DFT results

| crystal | space group | system | method | remark | result | experiment |
|---|---|---|---|---|---|---|
| In4TeSe2S | No. 160 | - | PET-MAD-S 1.6+D3(BJ) (machine-learned potential) | without LO-TO splitting | highest phonon wavenumber at q = 0 (without LO–TO splitting) 264 cm^-1 | - |
| Sc4InN5 | C2/m | - | DFT (PBE) | - | theoretical density 5.115 g/cm^3; mean NN distance 2.233 Å; lattice parameter a 10.66 Å; b lattice parameter 3.230 Å; lattice parameter c 7.884 Å; ∠(a, c) of the conventional cell 119.3 ° | - |
| Pb4SnSe5 | I4/mmm | - | PET-OMAD-S (machine-learned potential) | - | bulk modulus K 48 GPa | - |
| Si5C7 | No. 38 | at 1 gigapascals | DFT-LDA | - | mean density of states in a window of roughly ±0.4 eV centred on E_F 0.230 states/eV per atom | - |
| FeAu2ScO4 | No. 12 | +0.5% (001) biaxial strain | PBE0 | - | computed bandgap 2.09 eV | - |
| GaEu3 | No. 225 | - | DFT (PBEsol) | - | computed bandgap 0.00 eV | - |
| Pd2GeSi | No. 26 | - | MACE-MPA-0 (machine-learned potential) | - | lowest zone-center optical phonon frequency (negative if imaginary) 78.52 cm^-1 | - |
| ZrHf6N7 | No. 12 | - | r2SCAN meta-GGA | - | average volume per atom 11.6 Å^3/atom | - |
| HfTiSr2O6 | No. 123 | at 1.5 gigapascals | DFT (PBE) | - | volumetric change -0.895 % | - |
| HgTm | No. 221 | - | PW91 | - | maximum local spin moment 1.270 Bohr magnetons | - |
| Pt2NbSc | No. 38 | - | MACE-MPA-0 (machine-learned potential) | without LO-TO splitting | highest phonon wavenumber at q = 0 (without LO–TO splitting) 185 cm^-1 | - |
| Sn2W | No. 180 | - | CHGNet 0.3.0 (machine-learned potential) | - | average volume per atom 20.4 Å^3/atom | - |
| Tb2Mn3Ge5 | Ibam | - | DFT (PBE) | - | lattice parameter a 9.752 Å; b lattice parameter 12.38 Å; lattice parameter c 5.651 Å | - |
| CuPbO2 | - | sheet | DFT (PBE) | - | mean density of states in a window of roughly ±0.2 eV centred on E_F 0.244 states/eV per atom | - |
| Mo7W | No. 10 | -0.8% (100) biaxial strain | MACE-MPA-0 (machine-learned potential) | - | E_strained − E_unstrained 2.654 meV/atom; mean biaxial stress (tension positive) -3.447 GPa | - |
| tungsten monophosphide | No. 187 | - | DFT (PBEsol) | - | average volume per atom 14.3 Å^3/atom | WP (Pnma): volume = 14.39 Å³/atom (diffraction) |
| HfSi3O8 | No. 3 | +1.5% (001) biaxial strain | DFT (PBE) | - | computed bandgap 4.55 eV | - |
| VTi2WO8 | No. 47 | under uniaxial strain of -0.5% in the [100] direction | PW91 | - | mean density of states in a window of roughly ±0.4 eV centred on E_F 0.475 states/eV per atom; spin polarization P close to the Fermi level 56.50 %; maximum local spin moment 1.295 Bohr magnetons; E_strained − E_unstrained 0.251 meV/atom; uniaxial tensile stress (negative in compression) -1.462 GPa | - |
| Ti2CN | R-3m | +1% biaxial strain in the (0001) plane | DFT (PBE) | - | mean density of states in a window of roughly ±0.2 eV centred on E_F 0.338 states/eV per atom; ⟨v_F⟩ 5.815 10⁵ m/s; E_strained − E_unstrained 3.183 meV/atom; mean biaxial stress (tension positive) 5.667 GPa | - |
| ZnMgO2 | No. 160 | +0.8% (0001) biaxial strain | rigid-ion Morse (force field) | - | average volume per atom 12.0 Å^3/atom | - |
| Ti2ZrHfO8 | No. 25 | - | r2SCAN+SOC | - | computed smallest valence-to-conduction band gap at the same k-point 2.632 eV | - |
| Bi4Au | No. 68 | - | r2SCAN meta-GGA | - | average volume per atom 30.1 Å^3/atom | - |
| La2RuAlO6 | Fm-3m | - | PBEsol+U | - | mean density of states in a window of roughly ±0.2 eV centred on E_F 0.429 states/eV per atom | - |
| indium sulphide | No. 167 | +1.6% (0001) biaxial strain | PBE0 | doubtful: the step to a band edge, which was taken from another method's bands, may not hold here | computed bandgap 1.69 eV | unstrained In2S3 (β, I41/amd): band gap = 2.1 eV (indirect) |